First-principles data

- NiAs-type platinum monobismuthide [P6<sub>3</sub>/mmc, #194]: GGA-PBEsol density 14.84 g/cm³, mean distance to the nearest neighbour 2.805 Å, lattice constant a 4.366 Å, lattice constant c 5.480 Å, mean distance from the Bi site to its 6 nearest neighbours 2.869 Å [observed: a = 4.315, c = 5.49 Å (NiAs type)]
- ordered Cd<sub>0.25</sub>Zn<sub>0.75</sub>S [P3m1, #156], biaxial ε<sub>∥</sub> = +1.5%, (10-10) plane: HSE06@PBE calculated smallest direct gap 2.348 eV [observed: Cd0.25Zn0.75S (alloy, P63mc): band gap = 3.2 eV (film, optical absorption)]